Calculated properties

Ga2ZnZr (space group P4/mmm, tetragonal) / DFT-r2SCAN / V/N 16.5 A^3/atom
CLiN (space group Pmmn, orthorhombic) / DFT-r2SCAN / V/N 11.7 A^3/atom [measured: CLiN (Pnma): volume = 17.69 Å³/atom (diffraction)]
BaSnO3 (space group R-3) / DFT-r2SCAN / V/N 16.2 A^3/atom [measured: BaSnO3 (Pm-3m): volume = 13.87 Å³/atom (diffraction)]
ordered Al0.5Sc0.5N (space group C2/m, monoclinic) / DFT-PBEsol / V/N 9.9 A^3/atom
ordered Sc0.75Al0.25N (space group Cmmm, orthorhombic), -1% biaxial strain in the (001) plane / PET-OMat-S (machine-learned potential) / V/N 10.7 A^3/atom
ordered Mg0.25Cd0.25Zn0.5Te (space group P3m1, trigonal) / DFT-PBEsol / V/N 30.8 A^3/atom
S2Sc2Se (space group Immm, orthorhombic) / DFT (LDA) / V/N 21.2 A^3/atom
C2CuNa (space group P4/mmm, tetragonal) / DFT-PBEsol / V/N 17.0 A^3/atom
LuNaO2 (space group P6_3/mmc, hexagonal) / rev-vdW-DF2 / V/N 13.3 A^3/atom
zinc-blende SeZn (space group F-43m, cubic), +4.5% uniaxial strain along [110] / DFT-PBEsol / V/N 22.7 A^3/atom [measured: unstrained SeZn (F-43m): volume = 22.55 Å³/atom (diffraction)]
P2Rb4Sn (space group R-3m, rhombohedral) / r2SCAN-L / V/N 40.9 A^3/atom
CuMn2Pt3 (space group P4/mmm, tetragonal) / BEEF-vdW / V/N 14.7 A^3/atom
BPt3Y (space group P4mm, tetragonal) / PET-OMAD-S (machine-learned potential) / V/N 15.5 A^3/atom
Au6In (space group C2/m, monoclinic) / HISS / V/N 17.9 A^3/atom
Ba2LaO6Ta (space group C2/m, monoclinic), -2% biaxial strain in the (001) plane / PET-OMAD-S (machine-learned potential) / V/N 15.8 A^3/atom
BaZnH2O2At2 (space group Cm) / DFT (LDA) / V/N 21.9 A^3/atom
Au3Pt2 (space group R-3m, rhombohedral), +2% biaxial strain in the (0001) plane / EAM (force field) / V/N 17.8 A^3/atom
Cu3HgIrMg (space group R3m, rhombohedral) / DFT-HSE06 / V/N 15.1 A^3/atom
Ag3LiO2 (space group Amm2, orthorhombic) / DFT-r2SCAN / V/N 13.9 A^3/atom [measured: Ag3LiO2 (Ibam): volume = 14.10 Å³/atom (diffraction)]
double perovskite Ba2LuO6Sb / DFT-r2SCAN / V/N 14.6 A^3/atom
Pb2S3Tl2 (space group C2/m, monoclinic) / DFT (LDA) / V/N 26.0 A^3/atom
Al5P3Sb2 (space group R3m) / DFT-PBEsol / V/N 23.7 A^3/atom
BiNa2SbSe4 (space group P2/m, monoclinic) / MACE-MPA-0 (machine-learned potential) / V/N 27.2 A^3/atom
In3NaP2Te2 (space group P-4m2, tetragonal) / PET-MAD-S 1.6 (machine-learned potential) / V/N 31.2 A^3/atom